DFT results

PBEsol run on CrP (space group P63/mmc), started as wurtzite finished: density = 4.582 g/cm³, mean distance to the nearest neighbour = 2.251 Å, lattice constant a = 3.900 Å, lattice constant c = 4.567 Å, shortest distance from Cr to another atom = 2.251 Å [experiment: CrP (Pnma): density 5.49 g/cm³ (X-ray)]
revTPSS run on In2GaAlSb4 (space group Pmm2) (remark: doubtful: the gap is so narrow that the bands may be inverted) finished: hole mass (harmonic mean over directions) = 0.056 m_e
PBEsol run on BeZn3S3Se (space group P3m1) finished: electron effective mass = 0.19 m_e
HSE06@PBE run on ordered Ge0.1875Si0.8125 (space group Cm) finished: computed smallest direct gap = 1.467 eV
LDA run on MgCdTe2 (space group P3m1), +1.5% shear strain between [1-100] and [0001] finished: electron effective mass = 0.10 m_e
PBE+U run on Ca2Ni9O13 (space group C2/m) finished: formation energy = -1.5 eV/atom
r2SCAN run on Au3Cu3Sn5Sb (space group P3m1) finished: density of states within about 0.4 eV of the Fermi level = 0.347 states/eV per atom
PBE run on ordered InP0.75As0.25 (space group Amm2), sheared by +3% between the [100] and [001] axes (remark: doubtful: the gap is so narrow that the bands may be crossed or inverted) finished: computed smallest direct gap = 0.089 eV
PBE run on Rb2ReF6 (space group P-3m1) finished: volume = 18 Å³/atom
PBE run on RuCoCuAl3 (space group Amm2), -1.2% axial strain in the [100] direction finished: magnetic moment = 0.1 μB/atom
r2SCAN run on fcc molybdenum finished: volume = 16 Å³/atom [experiment: Mo (Im-3m): volume 15.57 Å³/atom (diffraction)]
r2SCAN run on In7AlAs8 (space group Pmm2), +4.5% biaxial strain in the (001) plane, other dimensions held finished: mean distance to the nearest neighbour = 2.672 Å, shortest distance from As to its first shell of neighbours = 2.555 Å, longest distance from As to its first shell of neighbours = 2.743 Å
LDA (VWN) run on Pd3Bi2CuSn2 (space group Pmm2) finished: density of states within about 0.2 eV of the Fermi level = 0.460 states/eV per atom
r2SCAN run on In4O4SeS (space group P-6m2), +1% (0001) biaxial strain, out-of-plane dimension fixed finished: mean distance to the nearest neighbour = 2.338 Å, shortest distance from In to its first shell of neighbours = 2.210 Å, longest distance from In to its first shell of neighbours = 2.270 Å
PET-OMat-S (machine-learned potential) run on GaB5N3P3 (space group P-6m2) (remark: doubtful: it includes the strain energy of another functional's geometry) finished: formation energy = 0.2 eV/atom
r2SCAN run on TaNbV2O10 (space group Pm), under biaxial strain of +2.4% in the (100) plane finished: lattice constant a = 3.883 Å, lattice constant b = 3.802 Å, lattice constant c = 12.64 Å, density = 4.766 g/cm³, mean distance to the nearest neighbour = 1.788 Å, longest distance from V to its first shell of neighbours = 2.157 Å
PBE+D3(BJ) run on Cd2AsBr (space group P3m1) finished: volume = 31 Å³/atom
WC run on PdNi5GeSi5 (space group Pmm2) (remark: doubtful: it includes the strain energy of another functional's geometry) finished: formation energy = -0.5 eV/atom
MACE-MPA-0 (machine-learned potential) run on LaMgBiSb (space group P4/nmm) finished: bulk modulus = 47 GPa
PBEsol run on ordered Si0.5Ge0.5 (space group P3m1), pressurized to 1 GPa finished: volume = 21 Å³/atom
PBE run on InGaTe3 (space group R32) (remark: doubtful) finished: density of states within about 0.2 eV of the Fermi level = 0.079 states/eV per atom
PBEsol run on NiTa2 (space group Fm-3m) finished: volume = 17 Å³/atom [experiment: NiTa2 (I4/mcm): volume 15.55 Å³/atom (diffraction)]
PBEsol run on TiVO4 (space group Pnc2) finished: volume = 10 Å³/atom
rev-vdW-DF2 run on Sc2GeTe4 (space group R3m) finished: density of states within about 0.2 eV of the Fermi level = 0.224 states/eV per atom